Within strained cells' stresses (r²SCAN), sulvanite-type Cu3VTe4 (P-43m) (temperature: 600, bands: hse06, carriers: holes, doping: 19) is found to have a longitudinal modulus, as AMSET was given it of 59 GPa.

VAlO4 (#35) was studied in r²SCAN+U, where its shear modulus equals 117 GPa and its Young's modulus equals 295 GPa.

Within r²SCAN, the Pt5Ba (21-30) surface (#191) is found to have a work function of 3.8 eV.

Ga2Te (#138) was studied in r²SCANh, where its volume equals 28 Å³ per atom.

Se3S (#152) was studied in r²SCAN, where its shear modulus equals 7 GPa and its Young's modulus equals 17 GPa.

HfBi2O4F2 (#139) was studied in HSE06, where its volume equals 13 Å³ per atom.

Within r²SCAN, the Ir7Sc4Ge6 (1 1 1) surface (#229) is found to have a surface energy of 1.8 J/m².

Within r²SCAN, BaGe2Sb2 (P42mc) is found to have a calculated band gap of 0.0 eV.

C54 TiSi2 (spin-orbit: if heavy) was studied in phonons alone in r²SCAN, at 300 K, where its phonon-limited resistivity at 300 K in r2SCAN, with any correction for spin-orbit coupling equals 11.15 μΩ cm and its mean free path of electrons at 300 K in r2SCAN, with any correction for spin-orbit coupling equals 12.1 nm.

AlAs (#55) was studied in r²SCAN, where its shear modulus equals 39 GPa and its Young's modulus equals 98 GPa. Experimentally, AlAs (F-43m) has a shear modulus of 44 GPa and a Young's modulus of 116 GPa.

Bi2Ge3Se6 (#8) was studied in r²SCAN+D4, where its volume equals 26 Å³ per atom.

Within r²SCAN, the (30-1) surface of ReRuOs (P21/m) is found to have a surface energy of 3.4 J/m².

ordered Hf0.5Ti0.5O (#44) was studied in r²SCAN+U, where its volume equals 11 Å³ per atom.

PdSi4O9N2 (#2) was studied in r²SCAN+rVV10, where its volume equals 14 Å³ per atom.

Within r²SCAN+U, Ti2MnGeO6 (#146) is found to have a density of 4.53 g/cm³ and an energy above competing phases of 142 meV/atom.

Within Boltzmann equation in PET-MAD, on a structure that the potential relaxed and DFT didn't, rhombohedral AlLaO3 (temperature: 300, grain: 20) is found to have a mean lattice thermal conductivity at 300 K by the Boltzmann equation in a learned potential of 11.82 W/(m K), a lattice thermal conductivity in its best direction at 300 K by the Boltzmann equation in a learned potential of 12.95 W/(m K), a lattice thermal conductivity in its worst direction at 300 K by the Boltzmann equation in a learned potential of 11.25 W/(m K), a ratio of the best direction's lattice thermal conductivity to the worst's at 300 K by the Boltzmann equation in a learned potential of 1.15, a mean lattice thermal conductivity with one isotope of each element at 300 K by the Boltzmann equation in a learned potential of 11.83 W/(m K) and a mean width of the phonons, as a share of their frequency, at 300 K by the Boltzmann equation in a learned potential of 2.06 %. Measurements on it find a thermal conductivity of 0.32 W/(cm K) (single crystal, substrate at superconducting YBCO bolometer operating temperature).

BeMg2Si3P6 (#122) was studied in G₀W₀@r²SCAN, where its calculated least direct gap by G0W0 with spin-orbit coupling equals 2.26 eV and its calculated excess of the least direct gap over the band gap by G0W0 with spin-orbit coupling equals 0.00 eV.

Within r²SCAN, Fe12Tb5As7 (#123) is found to have a bulk modulus of 96 GPa.

the In2HgTe4 (1 0 1) surface (#111) was studied in r²SCAN+rVV10, where its surface energy equals 0.5 J/m².

Ni2GeSi (P21/m) (spin-orbit: if heavy) was studied in phonons alone in r²SCAN, at 300 K, where its phonon-limited resistivity at 300 K equals 10.31 μΩ cm and its mean free path of electrons at 300 K in r2SCAN, with any correction for spin-orbit coupling equals 13.2 nm.

MnTl3O3 (#2) was studied in r²SCAN+U, where its energy of formation equals -1.1 eV per atom.

stishovite (SiO2) (#136) was studied in HSE06, where its calculated least direct gap equals 7.66 eV. Experimentally, it has an optical gap of 8.75 eV (single crystal, 290 K, optical absorption threshold).

Within r²SCAN, K3HTe (#221) is found to have a volume of 30 Å³ per atom.

The (10-14) surface of NiZnAl4 (R-3m) (no spin) was studied in PBEsol, where its work function equals 4.2 eV.